Simulation summary

Formula	Symmetry	Case	Theory	Remark	Result	expt.
Sb3Se2	R-3m	(0001) in-plane biaxial strain of -3.6%	HSE06	doubtful	total energy per atom referenced to zero strain 16.17 meV atom⁻¹	-
Ti3Ir2Si3	P-62m	-	r2SCAN	-	average volume per atom 15 Å³ per atom	-
stannite-type Cu2MnGeSe4	-	-	vdW-DF2	-	formation energy per atom -0.3 eV/atom	-
RbLiMgSe2	I-4m2	-	HSE06	-	calculated E_gap 3.5 eV	-
NiCrF6	R-3	-	PBEsol	not the ground state	total magnetic moment per atom 0.5 μB/atom	-
InGa6P5As2	R3m	-2.25% uniaxial strain along [11-20], other dimensions held	HSE06	without LO-TO splitting	ω_max(Γ) 393 1/cm	-
NaLa2FeO6	R-3	-	HSE06	-	lowest optical phonon frequency at Γ (imaginary shown as negative) 84.96 1/cm	-
AgPdSn	Imm2	-	PBEsol	-	N(E) within ~0.2 eV of EF 0.308 states/eV per atom; Fermi-surface average of vF 9.808 10⁵ m/s; Hill-averaged shear modulus GH 20.76 GPa; VRH Young's modulus 58.95 GPa; Drude ħω_p (rms average over x, y and z) 6.934 eV; directionally averaged resistivity–mean free path product 10.83 10⁻¹⁶ Ω m²	-
Ti3NbCu2	P4/mmm	with the lattice vectors of Ti3NbPd2	PBEsol	-	calculated E_gap 0.0 eV	-
Sr2GaO4	I4/mmm	-	TPSS	doubtful: the average over energy may be far from the value at the Fermi level itself, and can even change the other way	N(E) within ~0.2 eV of EF 1.346 states/eV per atom	-
8H-SiC	P63mc	-	GFN1-xTB (tight binding)	-	average volume per atom 11 Å³ per atom	volume 10.34 Å³/atom (8-layer polytype, diffraction)
Nb2PtNi	P4/mmm	-	r2SCAN	-	room-temperature resistivity 12 μΩ cm	-
MgLuNO	Pmma	-	r2SCAN	-	formation energy per atom -2.3 eV/atom	-
Ca2BiCl	R-3m	-	PET-MAD-S 1.6 (machine-learned potential)	-	B0 28 GPa	-
Ca3CoO6	C2/m	-	r2SCAN+rVV10	-	formation energy per atom -2.2 eV/atom	-
Li2PbO3	C2/c	-	r2SCAN	doubtful	lattice parameter c 6.156 Å	a = 5.45, b = 9.26, c = 5.48 Å (on the paper's own axes)